{"formula": "AlVO3", "sg": "R3c", "case": "start: HSE06", "xc": "G₀W₀@HSE06", "E_g (G0W0/HSE06) [eV]": 3.61, "G0W0/HSE06 lowest spin-allowed direct bandgap [eV]": 3.61, "splitting between majority- and minority-spin conduction band edges in HSE06-based G0W0 [eV]": 1.02, "splitting between majority- and minority-spin valence band edges in HSE06-based G0W0 [eV]": 2.66}
{"formula": "delafossite CuGaO2", "sg": "R-3m", "xc": "r2SCAN+U+rVV10", "calculated E_g^dir [eV]": 2.73, "lab value": "CuGaO2 (Pna21): band gap = 1.47 eV (powder, diffuse reflectance absorption edge)"}